First-principles data

TiMnRhPb (#216)
functional: SCAN
V/N: 15.3 Å³ per atom

D03 Mn₃Si
functional: HISS
remark: doubtful
V/N: 15.6 Å³ per atom
experiment: volume = 11.67 Å³/atom (diffraction)

WMoN2 (P3m1)
functional: r2SCAN
V/N: 11.8 Å³ per atom

Hg₄STe₃ (#160)
functional: r2SCAN
V/N: 33.1 Å³ per atom

Hg2Al (P21/m)
functional: r2SCAN
remark: doubtful: it relaxed to a cell whose proportions differ from the given one's by over 8%
V/N: 22.4 Å³ per atom

CrMoPd₈ (#83)
functional: BEEF-vdW
remark: not the ground state
V/N: 15.5 Å³ per atom

WPt₃S₈ (#164)
functional: SCAN+rVV10
V/N: 19.0 Å³ per atom

WNi₃Cu₂ (#123)
functional: PET-OMat-S (machine-learned potential)
V/N: 12.0 Å³ per atom